## TiAsTe (Immm, orthorhombic)
PET-OMAD-S (machine-learned potential) results
average volume per atom: 19.7 Å³/atom
experiment: volume = 20.00 Å³/atom (153 K, diffraction)

## Cd3Se2Te (P3m1)
HSE06@PBE results
theoretical max. energy gap near E$_{F}$: 0.853 eV
theoretical highest occupied to lowest unoccupied eigenvalue gap: 0.853 eV